DFT results

chalcopyrite SnZnAs<sub>2</sub> was studied in HSE06, where its computed energy band gap equals 0.71 eV. When it is measured, the band gap is 0.59 eV (single crystal). Within PBE, CrB-type SrSi [Cmcm] is found to have an average volume per atom of 27.8 Å3/atom. Experiment gives it a volume of 27.64 Å³/atom (diffraction). B incorporated on the C sublattice (BC) (4-fold site) in TaSi<sub>3</sub>C<sub>2</sub>Ge<sub>2</sub> [Pm] (25% B doping) was studied in LDA, where its density of states within about 0.4 eV of the Fermi energy equals 0.296 states/eV per atom. A neutral Li interstitial in KNbO3 [Pm] (30-atom cell, from the pure elements) was studied in PBE (remark: doubtful: it includes the strain energy of another functional's geometry), where its ΔE<sub>f</sub> equals -0.34 eV. NbTi<sub>2</sub>CAs<sub>2</sub> [P3m1] was studied in PBE, where its density of states within about 0.4 eV of the Fermi energy equals 0.598 states/eV per atom. W incorporated on the Zr sublattice (WZr) in ordered Zr<sub>0.5</sub>Ti<sub>0.5</sub>N [R-3m] (1/7 substitution) was studied in WC, where its density of states within about 0.4 eV of the Fermi energy equals 0.391 states/eV per atom. Pb incorporated on the Ga sublattice (PbGa) (site 2 of 3) in ordered Ga<sub>1.5</sub>Al<sub>0.5</sub>O<sub>3</sub> [Cm] (1/9 substitution) was studied in RPBE, where its computed width of the largest electronic gap close to E<sub>F</sub> equals 1.184 eV and its computed HOMO-LUMO gap equals 0.000 eV. In the lab, Ga1.5Al0.5O3 (alloy, monoclinic beta, C2/m) shows a band gap of 5.15 eV (film, XPS energy loss onset). Ge substituting for Al in alpha-CaAlF5 [C2/c] (1 in 4) was studied in PBEsol, where its computed width of the largest electronic gap close to E<sub>F</sub> equals 3.299 eV and its computed HOMO-LUMO gap equals 0.121 eV. Within PBEsol, a (001)-oriented surface of rock-salt VC (d<sub>slab</sub> = 16.5 Å) is found to have a workfunction of 4.33 eV. Experiment gives VC (Fm-3m) a work function of 3.85 eV (298 K). Within PBEsol, FeCrSeTe [P3m1] is found to have a length of lattice vector a of 3.852 angstrom, a c-axis lattice parameter of 5.301 angstrom, a crystallographic density D<sub>x</sub> of 7.664 g/cm^3, an average nearest-neighbor distance of 2.521 angstrom and a min. internuclear distance of 2.509 angstrom. Within PBEsol, Mo<sub>2</sub>Ti [Fmmm] is found to have an average volume per atom of 15.4 Å3/atom. Within LDA, a sheet of NbTaBi<sub>2</sub>Se<sub>8</sub> is found to have a workfunction of 5.73 eV. Er incorporated on the Hf sublattice (ErHf) in SnHfO<sub>4</sub> [P-42<sub>1</sub>m] (1/4 substitution) was studied in PBEsol (remark: doubtful), where its substitution energy E<sub>sub</sub> equals 2.63 eV. Within MACE-MPA-0+D3(BJ) (machine-learned potential), Hf4S5Se3 [Cm] is found to have an average volume per atom of 22.4 Å3/atom. Within LDA, a (11-20)-oriented surface of Hg<sub>2</sub>AsI [R3m] (d<sub>slab</sub> = 8.9 Å) is found to have a surface energy per unit area of 0.18 J m⁻². Within LAK, a (11-20)-oriented surface of ordered PbS<sub>0.5</sub>Se<sub>0.5</sub> [R-3m] (d<sub>slab</sub> = 4.2 Å) is found to have an E<sub>vac</sub> − E<sub>VBM</sub> of 4.93 eV. Within PET-OMat-S (machine-learned potential), the neutral Ge vacancy (VGe) (site 1 of 3) in ordered Sn<sub>0.25</sub>Ge<sub>0.75</sub>Se [Pm] (32-atom cell, μ<sub>i</sub> = μ<sub>i</sub>(pure element)) (remark: doubtful: it includes the strain energy of another functional's geometry) is found to have a ΔE<sub>f</sub> of 0.93 eV. SiO<sub>2</sub> [I4/mcm] was studied in rev-vdW-DF2, where its computed width of the largest electronic gap close to E<sub>F</sub> equals 4.651 eV and its computed HOMO-LUMO gap equals 4.651 eV. In the lab, SiO2 (amorphous, fused silica) shows a band gap of 8.9 eV. A sheet of ZrPCl [P3m1] (1-layer slab) was studied in PBE+D3(BJ), where its average nearest-neighbor distance equals 2.582 angstrom, its vertical height h between the lowest and highest atoms equals 3.068 angstrom and its length of lattice vector a equals 3.672 angstrom. Within PBE, the neutral Bi self-interstitial (Bi<sub>i</sub>) in half-Heusler BiPtLa (24-atom cell, μ<sub>i</sub> = μ<sub>i</sub>(pure element)) (remark: doubtful) is found to have a ΔE<sub>f</sub> of 2.82 eV. As incorporated on the Ge sublattice (AsGe) (site 3 of 5) in ordered Sn<sub>0.5</sub>Ge<sub>0.5</sub> [Imm2] (1/15 substitution) was studied in PBE (remark: doubtful: it relaxed to a cell whose proportions differ from the given one's by over 8%), where its density of states within about 0.4 eV of the Fermi energy equals 0.169 states/eV per atom. A sheet of rhombohedral MoS<sub>2</sub> (3-layer stack) was studied in PBE+D3(BJ), where its cleavage energy equals 0.55 J m⁻². Li incorporated on the Zn sublattice (LiZn) (site 1 of 3) in 6H-ZnSe (1/18 substitution) was studied in PET-OMat-S (machine-learned potential), where its substitution energy E<sub>sub</sub> equals -0.28 eV. The (001) surface of PbSeO3 [P21/m] (12.8 Å film) was studied in PBE, where its surface energy per unit area equals 0.10 J m⁻².